Formula  Space group  Case  Method  Elastic Debye temperature [K]  measured
Ga2AlP3  P3m1  -  PBEsol  457.9  -
B2 ScRu  Pm-3m  -  AM05  364.1  -
SrSn  Cmcm  -  PBEsol  215.8  -
AlB2-type NbB2  P6/mmm  -  r2SCAN  871.9  Debye temperature 846 K (polycrystal, calorimetric, low-temperature specific heat)
TaMoCAs  P3m1  -  PBEsol  490.9  -
fcc scandium dihydride  -  -  PBEsol  777.3  -
K2MgI4  I4/mmm  -  PBEsol  120.1  -
Ru2RhPt  I4/mmm  -  r2SCAN  481.9  -
Ir2RhPt  P4mm  -  r2SCAN  400.0  -
face-centered cubic gold  -  -  PBE  147.7  Debye temperature 170 K (fcc, 298 K)
ScYGaN3  P3m1  -  PBEsol  547.6  -
In2AlN3  P3m1  -  PBEsol  453.9  -
MoTaC2  R3m  -  PBEsol  325.3  -
Zn2SeO  P-4m2  -  PET-OMAD-S (machine-learned potential)  298.0  -
WHfSi  I4mm  -  PBEsol  324.0  -
defect chalcopyrite cadmium thiogallate  I-4  -  PBEsol  279.1  CdGa2S4 (phase not stated): Debye temperature 394 K (100 K, calorimetric, effective value from heat capacity at the stated temperature)
TiHfCP  P4/mmm  -  r2SCAN  539.5  -
LaScO3  P-6m2  -  PBE  354.4  -
Mo2SiP  P-6m2  -  r2SCAN  575.3  -
CdZnTe2  P3m1  -  PBEsol  184.7  -
hcp Y  P63/mmc  -  r2SCAN  244.6  Debye temperature 256 K (calorimetric)
hexagonal gallium nitride  -  -1.5% biaxial strain parallel to (0001)  PBEsol  616.9  unstrained GaN (wurtzite, P63mc): Debye temperature 600 K
wurtzite zinc sulfide  -  -  PBEsol  352.5  ZnS (zincblende, F-43m): Debye temperature 315 K
ordered Cs0.75Na0.25Cl  Pm-3m  -  LDA  158.4  -